When MnFeAl in I4mm is calculated with r2SCAN-L, the net magnetic moment μ is 0.5 Bohr magnetons per atom.

We ran DFT-PBEsol on InAl$_7$As$_7$Sb in Cm and found that its mean atomic volume is 24 A^3/atom.

When ZrScGa4 in P6/mmm is calculated with DFT-PBEsol, the E$_f$ is -0.6 eV per atom.

When Li2SnTe3 in Cm (Imm2 order) is calculated with DFT-HSE06, the mean atomic volume is 32 A^3/atom.

When FeSbO4 in I41md is calculated with r2SCAN+rVV10, the highest spin magnetic moment among all atomic sites is 4.020 μ_B.

When Ba4Au2BiP in Pmmm is calculated with PBE0-1/3, the calculated minimum direct band gap is 1.569 eV.

When UPt$_2$In in I4/mmm is calculated with rev-vdW-DF2, the net magnetic moment μ is 0.0 Bohr magnetons per atom.

When BaAuO2 in Cmmm is calculated with DFT-PBEsol (remark: doubtful: two programs disagree under PBEsol), the mean atomic volume is 17 A^3/atom.

We ran SevenNet-l3i5 (machine-learned potential) on B2 PdCu and found that its E$_f$ is -0.1 eV per atom. As measured, PdCu (Pm-3m) has a formation enthalpy of -25.3 kJ/mol.

When α-Zn$_3$P$_2$ is calculated with DFT-PBEsol, the calculated minimum direct band gap is 0.246 eV. In experiments on it, the band gap is 1.5 eV (300 K, direct).

When C$_{24}$H$_{16}$S$_2$ in P2$_1$/c (at 0.5 GPa) is calculated with SCC-DFTB+LJ (tight binding) (remark: doubtful), the hole effective mass (harmonic mean over directions) is 5.031 mₑ.

We ran DFT-PBEsol on Mg$_2$ZrTiO$_6$ in R3 (under biaxial strain of +3% in the (11$\bar{2}$0) plane) and found that its calculated bandgap energy is 3.5 eV.